Computed values

hexagonal GaInY2O6 in #187 was studied in PBE, where its computed E_gap equals 2.17 eV.

Within MS2, trigonal Cd2OTe in #156 (pressurized to 4 GPa) is found to have a computed E_gap of 0.00 eV.

Within HSE06, Cs2SnPbCl6 in P4/mmm (+2% biaxial strain in the (001) plane) is found to have a computed E_gap of 1.85 eV.

rhombohedral PtCoRu2Si8 in #166 was studied in r2SCAN, where its computed E_gap equals 0.00 eV.

A two-dimensional crystal of MoWS2Te2 (+2% equibiaxial in-plane strain) was studied in PBEsol (remark: doubtful: the gap is so narrow that the bands may be crossed or inverted), where its computed E_gap equals 0.10 eV.

Within HSE06, trigonal InCu2ScO4 in #164 is found to have a computed E_gap of 1.97 eV.

monoclinic SnSi5C6 in #5 (pressurized to 20 GPa) was studied in LDA, where its computed E_gap equals 1.33 eV.

tetragonal Sn2LaKSe6 in #123 was studied in PBE, where its computed E_gap equals 0.00 eV.

Within TPSS, tetragonal sodium lanthanum titanate in #123 is found to have a computed E_gap of 2.21 eV.

Within PBE0, ZnCd2Hg3S3Te3 in Cm (+1% biaxial strain in the (001) plane) is found to have a computed E_gap of 0.83 eV.

Within r2SCAN, hexagonal InC in #194 is found to have a computed E_gap of 0.00 eV.

BaGeMoO6 in P312 was studied in HSE03, where its computed E_gap equals 2.70 eV.

Experimentally, MgSr2B2O6 (C2/m) has an optical gap of 7.21 eV (single crystal, UV cut-off edge in transmission). Within HSE06+D3(BJ), monoclinic MgSr2B2O6 in #12 is found to have a computed E_gap of 6.57 eV.

Within LDA, trigonal Bi2InGa in #156 is found to have a computed E_gap of 0.00 eV.

Within revTPSS, tetragonal CuAgNb2 in #99 is found to have a computed E_gap of 0.00 eV.

SbInS2Te in Imm2 was studied in PBEsol, where its computed E_gap equals 0.15 eV.